{"formula": "VCr3Pt12", "sg": "Im-3m", "xc": "SCAN+rVV10", "remark": "doubtful: it includes the strain energy of another functional's geometry", "formation energy from the elements [eV/atom]": -0.48}
{"formula": "tetragonal Sn₃AuPd₄Ba₂", "sg": "P4̄m2, tetragonal", "xc": "optB86b-vdW", "remark": "doubtful: it includes the strain energy of another functional's geometry", "formation energy from the elements [eV/atom]": -0.68}
{"formula": "trigonal Fe₃LaCaSrO₉", "sg": "P3m1, trigonal", "xc": "DFT (PBEsol)", "formation energy from the elements [eV/atom]": -2.26}
{"formula": "orthorhombic ZnSr₂Sb₂", "sg": "Cmc2₁, orthorhombic", "xc": "PET-MAD-S 1.6+D3(BJ) (machine-learned potential)", "formation energy from the elements [eV/atom]": -1.02}
{"formula": "orthorhombic CoIr₂Sc₃", "sg": "Cmmm, orthorhombic", "xc": "PET-OMat-S (machine-learned potential)", "formation energy from the elements [eV/atom]": -0.81}
{"formula": "monoclinic NbSr₂N₃", "sg": "C2/c, monoclinic", "xc": "r2SCAN+D3(BJ)-ATM", "formation energy from the elements [eV/atom]": -1.33}
{"formula": "monoclinic AlSc₂Y₃N₆", "sg": "Cm, monoclinic", "xc": "SevenNet-0 (machine-learned potential)", "formation energy from the elements [eV/atom]": -1.62}
{"formula": "Li5RuO4", "sg": "C2/m", "xc": "DFT (PBEsol)", "formation energy from the elements [eV/atom]": -1.67}
{"formula": "tetragonal GaNiRuV", "sg": "I4̄m2, tetragonal", "xc": "r2SCAN+rVV10", "formation energy from the elements [eV/atom]": -0.38}
{"formula": "orthorhombic CoAuK₂O₄", "sg": "Amm2, orthorhombic", "xc": "HSE06 hybrid DFT", "formation energy from the elements [eV/atom]": -1.11}
{"formula": "gamma-H4NBr", "sg": "P4/nmm", "case": "sheet, 1 layer", "xc": "PET-OMat-S+D3(BJ) (machine-learned potential)", "formation energy from the elements [eV/atom]": -0.65}
{"formula": "Al4GaSb3Se3", "sg": "Pmm2", "xc": "DFT (PBEsol)", "formation energy from the elements [eV/atom]": -0.38}
{"formula": "trigonal Ti₂HfSe₆", "sg": "P3̄1c, trigonal", "xc": "r2SCAN+D3(BJ)", "formation energy from the elements [eV/atom]": -1.38}
{"formula": "rhombohedral Sn₃AgCu₂Sb₃", "sg": "R3, rhombohedral", "xc": "r2SCAN-L", "remark": "doubtful: it includes the strain energy of another functional's geometry", "formation energy from the elements [eV/atom]": 0.14}
{"formula": "monoclinic NbTe₃", "sg": "P2₁/m, monoclinic", "xc": "HSE06+D3(BJ)", "remark": "doubtful: it includes the strain energy of another functional's geometry", "formation energy from the elements [eV/atom]": -0.39}
{"formula": "tetragonal ordered Cd₀.₂Zn₀.₈S₀.₆Se₀.₄", "sg": "I4̄m2, tetragonal", "xc": "DFT (PBEsol)", "formation energy from the elements [eV/atom]": -0.71}
{"formula": "tetragonal ordered LiAl₀.₇₅Ga₀.₂₅Se₂", "sg": "I4̄m2, tetragonal", "xc": "HSE06 hybrid DFT", "formation energy from the elements [eV/atom]": -1.17}
{"formula": "SrCu3", "sg": "R-3m", "xc": "r2SCAN+D3(BJ)", "remark": "doubtful: it includes the strain energy of another functional's geometry", "formation energy from the elements [eV/atom]": -0.01}
{"formula": "In2TeSe", "sg": "P63mc", "case": "sheet, 1 layer", "xc": "MACE-MPA-0+D3(BJ) (machine-learned potential)", "formation energy from the elements [eV/atom]": -0.30}
{"formula": "orthorhombic ZrHf₅Si₃", "sg": "Amm2, orthorhombic", "xc": "TM", "formation energy from the elements [eV/atom]": -0.80}
{"formula": "rhombohedral Cs₂BrClF₁₂", "sg": "R3̄, rhombohedral", "xc": "AM05", "remark": "doubtful: it includes the strain energy of another functional's geometry", "formation energy from the elements [eV/atom]": -1.39}
{"formula": "monoclinic Sn₃Ge₄", "sg": "C2/m, monoclinic", "xc": "HSE06 hybrid DFT", "remark": "doubtful: it includes the strain energy of another functional's geometry", "formation energy from the elements [eV/atom]": 0.04}
{"formula": "PtPdV6Si4", "sg": "Pm", "xc": "HSE06 hybrid DFT", "remark": "doubtful: it includes the strain energy of another functional's geometry", "formation energy from the elements [eV/atom]": -0.54}
{"formula": "orthorhombic KCO₂H", "sg": "Cmcm, orthorhombic", "xc": "DFT-LDA", "formation energy from the elements [eV/atom]": -1.51, "measured": "formation enthalpy = -679.7 kJ/mol, or -1.409 eV/atom (298.15 K, critically evaluated thermochemical data)"}
{"formula": "trigonal ordered Hg₀.₂₅Zn₀.₇₅S₀.₇₅Te₀.₂₅", "sg": "P3m1, trigonal", "xc": "r2SCAN+SOC", "remark": "doubtful: it includes the strain energy of another functional's geometry", "formation energy from the elements [eV/atom]": -0.63}
{"formula": "orthorhombic HgBa₂P₂", "sg": "Cmc2₁, orthorhombic", "xc": "WC", "remark": "doubtful: it includes the strain energy of another functional's geometry", "formation energy from the elements [eV/atom]": -0.87}
{"formula": "rhombohedral BiSbTe₃", "sg": "R3m, rhombohedral", "xc": "r2SCAN+D4", "remark": "doubtful: it includes the strain energy of another functional's geometry", "formation energy from the elements [eV/atom]": -0.20}
{"formula": "monoclinic Au₂Ni", "sg": "C2/m, monoclinic", "xc": "MACE-MPA-0 (machine-learned potential)", "formation energy from the elements [eV/atom]": 0.07}
{"formula": "monoclinic HgAg₂GeSeTe₃", "sg": "Cm, monoclinic", "xc": "HSE06 hybrid DFT", "remark": "doubtful: it includes the strain energy of another functional's geometry", "formation energy from the elements [eV/atom]": -0.21}
{"formula": "monoclinic Sn₇TiO₁₆", "sg": "C2, monoclinic", "xc": "DFT (PBEsol)", "formation energy from the elements [eV/atom]": -1.93}
{"formula": "tetragonal SnV₂", "sg": "I4/mmm, tetragonal", "xc": "mBEEF", "remark": "doubtful: it includes the strain energy of another functional's geometry", "formation energy from the elements [eV/atom]": -0.14}
{"formula": "cubic IrZr₃", "sg": "Pm3̄n, cubic", "xc": "rSCAN", "remark": "doubtful: it includes the strain energy of another functional's geometry", "formation energy from the elements [eV/atom]": -0.48}